Simulation summary

According to DFT (r2SCAN), Cd2ZnTe2Se in Cmc21 has a theoretical VBM–CBM gap of 1.30 eV. According to hybrid DFT (HSE06), AgAlTeSe in I212121, #24 has a theoretical VBM–CBM gap of 2.05 eV. According to DFT (r2SCAN), orthorhombic magnesium silicon nitride has a theoretical VBM–CBM gap of 4.80 eV. As measured, MgSiN2 (Pna21) has a band gap of 5.6 eV (X-ray emission and absorption). At the hybrid DFT (HSE06) level, LiAlAs2O7 in C2, #5 shows a theoretical VBM–CBM gap of 5.63 eV. According to hybrid DFT (HSE06), Pd2Se3 in R-3m, #166 has a theoretical VBM–CBM gap of 0.00 eV. At the DFT (r2SCAN) level, TaNb5 in Cmmm, #65 shows a theoretical VBM–CBM gap of 0.00 eV. At the hybrid DFT (HSE06) level, Cs2ZnTe2 in Ibam, #72 shows a theoretical VBM–CBM gap of 3.03 eV. At the r²SCAN+U level, Mn(NO3)2 (manganese nitrate) in Pa-3, #205 shows a theoretical VBM–CBM gap of 3.12 eV. At the G0W0 with spin-orbit coupling level, PbGa2GeS6 in Fdd2, #43 shows a theoretical VBM–CBM gap of 2.77 eV. Measurements on PbGa2GeS6 (Fdd2) find a band gap of 2.37 eV. According to hybrid DFT (HSE06), tetradymite (Bi2Te2S) in R-3m, #166 has a theoretical VBM–CBM gap of 0.66 eV. As measured, Bi2Te2S (R-3m) has a band gap of 0.22 eV (polycrystal, from the Seebeck coefficient against temperature). According to hybrid DFT (HSE06), Sr3RuO6 in P21/c, #14 has a theoretical VBM–CBM gap of 1.11 eV. At the hybrid DFT (HSE06) level, 2H-WTe2 in P63/mmc shows a theoretical VBM–CBM gap of 1.24 eV. Experimentally, WTe2 (1T', 6-layer polytype) has a band gap of 0.06 eV (quantum spin Hall monolayer on bilayer graphene/6H-SiC, scanning tunneling spectroscopy). According to G0W0 with spin-orbit coupling, Ca3SnSe4 in P4/mmm has a theoretical VBM–CBM gap of 0.88 eV. According to hybrid DFT (HSE06), CsLiZnTe2 in I-4m2, #119 has a theoretical VBM–CBM gap of 2.49 eV. At the hybrid DFT (HSE06) level, Li3P11 in R3 shows a theoretical VBM–CBM gap of 2.46 eV. According to r²SCANh, Hg3ZnTe4 in I-42m has a theoretical VBM–CBM gap of 0.46 eV. According to r²SCAN+U, ZnCoF6 in R-3, #148 has a theoretical VBM–CBM gap of 2.02 eV. According to hybrid DFT (HSE06), SiTeS in P21/c, #14 has a theoretical VBM–CBM gap of 2.80 eV. At the r²SCAN+rVV10 level, chalcopyrite magnesium silicon phosphide shows a theoretical VBM–CBM gap of 1.54 eV. Experimentally, MgSiP2 (I-42d) has a band gap of 2.03 eV (chalcopyrite). At the DFT (r2SCAN) level, LiCuTe in F-43m shows a theoretical VBM–CBM gap of 1.52 eV. According to hybrid DFT (HSE06), NaRh(SO4)2 in C2/m, #12 has a theoretical VBM–CBM gap of 3.50 eV. According to DFT-PBEsol, inverse Heusler Fe2CoSi in F-43m, #216 has a theoretical VBM–CBM gap of 0.00 eV. At the hybrid DFT (HSE06) level, Pr2SnSi2S8 in Cc, #9 (remark: 4f levels left out) shows a theoretical VBM–CBM gap of 2.88 eV. According to hybrid DFT (HSE06), GaAlSb2 in R3m, #160 has a theoretical VBM–CBM gap of 1.05 eV. At the hybrid DFT (HSE06) level, Ba4Hf3O10 in I4/mmm, #139 shows a theoretical VBM–CBM gap of 5.18 eV. At the hybrid DFT (HSE06) level, YInO3 (yttrium indium oxide) in P63/mmc, #194 shows a theoretical VBM–CBM gap of 3.62 eV. When YInO3 (P63cm) is measured, the band gap is 3.8 eV (powder, diffuse reflectance edge). At the r²SCAN+rVV10 level, Ba2Ag2HfSe5 in C2/m shows a theoretical VBM–CBM gap of 0.44 eV. According to r²SCAN+rVV10, RbTe4 in P21/c has a theoretical VBM–CBM gap of 0.66 eV. At the hybrid DFT (HSE06) level, CsBrF4 (cesium tetrafluorobromate) in Immm, #71 shows a theoretical VBM–CBM gap of 5.09 eV. At the r²SCAN+U level, Ca3V10O25 in P1 shows a theoretical VBM–CBM gap of 0.58 eV. At the hybrid DFT (HSE06) level, Li2B2Se5 in C2/c, #15 shows a theoretical VBM–CBM gap of 2.49 eV. According to G0W0 with spin-orbit coupling, ZnAl2Se2S2 in C2 has a theoretical VBM–CBM gap of 4.22 eV.